DFT results

formula	space group	system	expt.	functional	remark	result
SnGe	F-43m	-	-	r2SCAN	doubtful: it includes the strain energy of another functional's geometry	heat of formation 0.0 eV/atom
MoRb4SeS3	No. 160	-	-	HSE06@PBE	-	net magnetic moment μ 0.2 μ_B/atom
TiSiN2O	No. 9	-	-	PBEsol	-	lattice parameter a 9.548 Å; b-axis length 5.806 Å; c 5.087 Å; crystallographic density Dx 2.825 g/cm³; mean nearest-neighbour distance 1.710 Å; angle β between the conventional lattice vectors a and c 90.11 °
Y4SeSTe4	No. 44	bismuth dopant on a tellurium site (site 1 of 2), 1 in 12	-	r2SCAN	-	lattice parameter a 4.545 Å; b-axis length 19.56 Å; c 7.888 Å; mean distance between the dopant and its 4 nearest neighbours 3.203 Å; relative change in volume per atom 0.470 %
rutile VO2	-	-	-	AM05	-	net magnetic moment μ 0.3 μ_B/atom
IrCoPt6Si8	No. 8	-	-	MS2	doubtful: it includes the strain energy of another functional's geometry	mixing enthalpy with respect to Cm Pt3IrSi4 and Cm Pt3CoSi4 2.145 meV/atom
chalcopyrite GaCuTe2(110) surface	-	4.2 Å film	-	PBEsol	-	E_surf 0.4 J m-2
TiZrPb2O6	No. 99	neutral missing oxygen atom (next to 1 Ti), 30-atom cell	-	r2SCAN+rVV10	-	theoretical widest gap in the density of states around EF 1.480 eV; theoretical energy gap between occupied and unoccupied states 0.908 eV
rock-salt SrTe	Fm-3m	As substituting for Te, 1 in 16	-	PBE	-	lattice parameter a 6.694 Å; mean distance between the dopant and its 6 nearest neighbours 3.230 Å; relative change in volume per atom -1.043 %
Li3AsO4	Pmn21	-	a = 6.276 Å (powder X-ray diffraction, on the paper's own axes)	r2SCAN	-	lattice parameter a 6.250 Å; b-axis length 5.366 Å; c 4.943 Å
PdPtS4	No. 10	-	-	PBE+D3(BJ)	-	heat of formation -0.4 eV/atom
Bi2O2ClBr	P21/m	sheet, 1 layer	-	HSE06@PBE	-	ionization energy 8.0 eV